Calculated properties

PbHfO2S (P4/mmm), at 3 GPa | SevenNet-l3i5 (machine-learned potential) | cell volume per atom: 17 Å³ per atom
Au (Fm-3m) | r2SCAN meta-GGA | density of states N(E) averaged over approximately EF ± 0.2 eV: 0.273 states/eV per atom | ⟨vF⟩: 14.19 10⁵ m/s
Ga4In4S3Se5 (No. 156) | optB86b-vdW (remark: doubtful: it includes the strain energy of another functional's geometry) | enthalpy of formation: -0.5 eV/atom
SnVS2Se2, nanosheet, -1.5% uniaxial strain in its plane, at right angles to a shortest lattice vector | DFT (PBE) | WF: 5.6 eV
Au2LaSi2 (No. 139) | DFT (PBE) | density of states N(E) averaged over approximately EF ± 0.2 eV: 0.285 states/eV per atom
Cd3PAs (No. 25), on the lattice of Cd3PSb | DFT (PBEsol) | density of states N(E) averaged over approximately EF ± 0.2 eV: 0.165 states/eV per atom
wurtzite AlN (P63mc) | DFT (PBE) | second-order elastic constant C33: 355.2 GPa | second-order elastic constant C44: 112.2 GPa | νH: 0.241 | Vickers hardness (empirical model): 18.34 GPa | longitudinal acoustic velocity (polycrystalline average): 10.55 km s⁻¹ | transverse wave speed cT in a polycrystalline solid: 6.159 km s⁻¹ [measured: C33 388.5 GPa (single crystal, ultrasonic pulse-echo), C44 124 GPa (wurtzite), Poisson's ratio 0.24 (ceramic), Vickers hardness 12 GPa (wurtzite, ceramic, 298 K), longitudinal speed of sound 10127 m/s, or 10.127 km/s (wurtzite), transverse speed of sound 6.396 km/s (single crystal, average of measured single-crystal elastic constants)]
MnSe (manganese selenide) (No. 166), -1.5% biaxial strain in the (0001) plane | DFT (PBEsol) | lattice parameter along the a axis: 3.698 Å | c: 9.275 Å | density ρ: 6.074 g/cm³ | mean nearest-neighbour distance: 2.636 Å | min. Se–1NN distance: 2.636 Å | longest Se–X distance (X = first-shell neighbor): 2.636 Å [measured: unstrained MnSe (Fm-3m): density 5.45 g/cm³]
MgCaH4 (No. 11), -2.25% biaxial strain in the (010) plane | DFT (PBE) | longest Mg–X distance (X = first-shell neighbor): 2.120 Å | strain perpendicular to the (010) plane: 1.376 %
thortveitite-type indium disilicate | HSE06@PBE | computed energy band gap: 4.4 eV
GaSb (gallium antimonide) (No. 221) | DFT (PBE) | density of states N(E) averaged over approximately EF ± 0.2 eV: 0.562 states/eV per atom | ⟨vF⟩: 11.97 10⁵ m/s
NaO (P42/mmc) | DFT (PBEsol) | enthalpy of formation: -0.7 eV/atom [measured: Na2O2 (hexagonal, P-62m): formation enthalpy -513.2 kJ/mol, or -1.33 eV/atom (298 K)]
Zn2MgO3 (No. 156) | GLLB-SC | hole conductivity effective mass (directional harmonic mean): 1.109 m_0
W2MoS5Se, sheet, +1% uniaxial strain along a shortest lattice vector | DFT (PBE) (remark: doubtful) | VBM depth below vacuum: 5.8 eV
Ti2NbN3 (I4/mmm), +2.25% biaxial strain in the (001) plane, other dimensions held | optB88-vdW | density of states N(E) averaged over approximately EF ± 0.2 eV: 0.478 states/eV per atom
Sn4S7Te (No. 160) | MACE-MPA-0 (machine-learned potential) | cell volume per atom: 25 Å³ per atom